{"compound": "trigonal ZnCdSSe", "space_group": "P3m1, no. 156", "system": "-2.4% (0001) biaxial strain", "method": "DFT (PBEsol)", "volume [Å³ per atom]": 22.8}
{"compound": "trigonal In2CuAgNi2", "space_group": "P3m1, no. 156", "system": "-3% (11-20) biaxial strain", "method": "r2SCAN meta-GGA", "volume [Å³ per atom]": 14.6}
{"compound": "trigonal Pt3HfS8", "space_group": "P-3m1, no. 164", "method": "SCAN+rVV10", "volume [Å³ per atom]": 19.4}
{"compound": "rhombohedral Zn2Cd3Se2Te3", "space_group": "R3m, no. 160", "method": "BEEF-vdW", "volume [Å³ per atom]": 31.7}
{"compound": "monoclinic BiTaO5", "space_group": "C2/c, no. 15", "method": "PET-OMat-S (machine-learned potential)", "volume [Å³ per atom]": 17.9}
{"compound": "tetragonal SnIn2MgAs4", "space_group": "I-42m, no. 121", "system": "+1% (001) biaxial strain", "method": "DFT-LDA", "volume [Å³ per atom]": 27.4}
{"compound": "SrCO3", "space_group": "R32", "method": "MS-PBEl", "volume [Å³ per atom]": 15.2, "measured": "SrCO3 (Pnma): volume = 12.84 Å³/atom (diffraction)"}
{"compound": "cubic GaCa3O", "space_group": "Pm-3m, no. 221", "system": "+0.8% (001) biaxial strain", "method": "MACE-MPA-0 (machine-learned potential)", "volume [Å³ per atom]": 22.4}
{"compound": "HfIrAuIn", "space_group": "F-43m", "method": "PET-OMAD-S (machine-learned potential)", "volume [Å³ per atom]": 17.7}
{"compound": "cubic K3TeH", "space_group": "Pm-3m, no. 221", "method": "SG4", "volume [Å³ per atom]": 29.9}
{"compound": "tetragonal InCuMg2S4", "space_group": "I-42m, no. 121", "method": "r2SCAN meta-GGA", "volume [Å³ per atom]": 21.9}
{"compound": "orthorhombic Pd4NbMo", "space_group": "Pmmm, no. 47", "method": "DFT (PBEsol)", "volume [Å³ per atom]": 14.9}
{"compound": "cubic CaZrF6", "space_group": "Fm-3m", "method": "PET-MAD-S 1.6+D3(BJ) (machine-learned potential)", "volume [Å³ per atom]": 19.3}
{"compound": "BaZnO2", "space_group": "P3121", "method": "MACE-MPA-0 (machine-learned potential)", "volume [Å³ per atom]": 17.6, "measured": "volume = 16.84 Å³/atom (diffraction)"}
{"compound": "6H-zinc sulfide", "method": "AM05", "volume [Å³ per atom]": 19.4, "measured": "ZnS (4-layer polytype, P63mc): volume = 19.81 Å³/atom (diffraction)"}
{"compound": "orthorhombic PtAgIrNb", "space_group": "Pmmm, no. 47", "method": "DFT (PBEsol)", "volume [Å³ per atom]": 15.5}
{"compound": "ScGaAl2N4", "space_group": "Pmm2", "method": "PET-OMat-S (machine-learned potential)", "volume [Å³ per atom]": 11.9}
{"compound": "trigonal Zn2BeSeTe2", "space_group": "P3m1, no. 156", "method": "PET-OMat-S (machine-learned potential)", "volume [Å³ per atom]": 25.3}
{"compound": "orthorhombic Ti2Mg2SrO7", "space_group": "Imm2, no. 44", "system": "-1% axial strain in the [100] direction", "method": "MACE-MPA-0 (machine-learned potential)", "volume [Å³ per atom]": 11.6}
{"compound": "beta-cristobalite silica", "space_group": "I-42d, no. 122", "system": "+4.5% (100) biaxial strain", "method": "Tersoff (force field)", "volume [Å³ per atom]": 16.7, "measured": "unstrained SiO2 (P3121): volume = 12.62 Å³/atom (diffraction)"}
{"compound": "tetragonal Y4La", "space_group": "I4/m, no. 87", "method": "PET-OMAD-S (machine-learned potential)", "volume [Å³ per atom]": 31.7}
{"compound": "tetragonal LiZr5", "space_group": "P4/mmm, no. 123", "method": "r²SCAN+SOC", "volume [Å³ per atom]": 22.4}
{"compound": "tetragonal InAgZn", "space_group": "P4/nmm, no. 129", "method": "r²SCAN+SOC", "volume [Å³ per atom]": 18.8}
{"compound": "hexagonal potassium lanthanum sulfide", "space_group": "P6_3/mmc, no. 194", "method": "r²SCAN+D3(BJ)-ATM", "volume [Å³ per atom]": 28.8, "measured": "KLaS2 (R-3m): volume = 28.79 Å³/atom (300 K, diffraction)"}
{"compound": "hexagonal AlRuTi", "space_group": "P-62m, no. 189", "method": "HSE06 hybrid DFT", "volume [Å³ per atom]": 14.9}
{"compound": "rhombohedral ZrCaN2", "space_group": "R-3m, no. 166", "system": "at a pressure of 12 GPa", "method": "M06-SX", "volume [Å³ per atom]": 12.6}
{"compound": "hexagonal AlHf4SiC2", "space_group": "P-6m2, no. 187", "method": "MACE-MPA-0 (machine-learned potential)", "volume [Å³ per atom]": 16.1}
{"compound": "CaLa2Zn", "space_group": "P4/mmm", "system": "+0.8% biaxial strain in the (100) plane", "method": "PET-OMat-S (machine-learned potential)", "volume [Å³ per atom]": 34.1}
{"compound": "cubic AlIrRuHf", "space_group": "F-43m, no. 216", "method": "r2SCAN meta-GGA", "volume [Å³ per atom]": 15.2}
{"compound": "monoclinic PbGeSn2S3Se", "space_group": "Pm, no. 6", "method": "DFT (PBEsol)", "volume [Å³ per atom]": 24.3}
{"compound": "Hf2ZrZn3Al6", "space_group": "C2/m", "method": "DFT (PBEsol)", "volume [Å³ per atom]": 16.3}
{"compound": "monoclinic AsPS3", "space_group": "Pc, no. 7", "method": "rVV10", "volume [Å³ per atom]": 23.5}